Computed values

crystal & symmetry & case & lab value & functional & remark & result \\
\hline
Pd$_{4}$Se & #114 & -1% biaxial strain in the (001) plane & - & PET-OMAD-S (machine-learned potential) & - & ΔE vs. the undeformed cell 1.469 meV/atom; mean biaxial stress (tension positive) -1.480 GPa \\
2H-MoTe$_{2}$ & - & +1% biaxial strain in the (0001) plane & - & rev-vdW-DF2 & - & lattice strain perpendicular to the (0001) planes -0.519 % \\
trigonal ordered AlTe$_{0.25}$Se$_{0.25}$S$_{0.5}$ & #156 & - & - & PBE+D3 & - & lowest q = 0 optical phonon frequency ν$_{opt}$ (minus sign if imaginary) 22.83 cm-1 \\
V$_{2}$CN & #166 & - & - & DFT (PBEsol) & - & mass density 6.147 g/cm³; mean nearest-neighbor separation 2.032 Å; unit-cell parameter a 2.902 Å; length of lattice vector c 14.21 Å; avg. NN distance at the V site (6 neighbors) 2.053 Å \\
Sr$_{2}$ZnH$_{6}$ & #139 & - & - & PET-MAD-S 1.6 (machine-learned potential) & - & ΔH$_{f}$ -0.44 eV per atom \\
ordered WSe$_{1.75}$Te$_{0.25}$ & #8 & -1.2% biaxial strain in the (100) plane & - & PBE+D3(BJ) & doubtful & average electron effective mass 0.43 m_e \\
HgGeS2 & P-6m2 & on the lattice of HgSnS2 & - & vdW-DF & - & theoretical band-gap energy 0.00 eV \\
beta-In2Se3 & R-3m & - & - & vdW-DF-C09 & doubtful & average DOS within approximately ±0.2 eV of the Fermi level 0.110 states/eV per atom \\
Ga4TeSe3 & P3m1 & +0.8% biaxial strain in the (0001) plane & - & HSE06@PBE & - & theoretical direct gap E$_{g}$,dir 0.899 eV \\
AlB2-type VB$_{2}$ & - & - & - & vdW-DF-cx & - & average DOS within approximately ±0.2 eV of the Fermi level 0.403 states/eV per atom; Fermi-surface average of v$_{F}$ 4.941 10⁵ m/s \\
cubic YOF & F-43m & - & YOF (R-3m): band gap = 7.2 eV (powder) & r2SCAN meta-GGA & - & theoretical direct gap E$_{g}$,dir 6.359 eV \\
GeSi$_{6}$C$_{7}$ & #160 & - & - & DFT (PBE) & - & average electron effective mass 0.41 m_e \\
PtPdSe$_{3}$S & #4 & - & - & HSE06@PBE & - & theoretical direct gap E$_{g}$,dir 1.477 eV \\
CsYCdSe3 & Cmcm & +2.4% shear strain between [010] and [001] & CsYCdSe3 (Cmcm): optical gap = 2.54 eV (for light along the 11.1 Å axis, at an unstated temperature, by optical absorption, on a single crystal) & DFT-LDA & - & theoretical band-gap energy 2.07 eV \\
Cu$_{3}$AgI$_{4}$ & #215 & - & - & PET-OMAD-S+D3(BJ) (machine-learned potential) & - & mean atomic volume 27.0 Å3/atom \\
TiMoSi$_{4}$ & #11 & - & - & r2SCAN meta-GGA & - & avg. NN distance at the Mo site (10 neighbors) 2.666 Å \\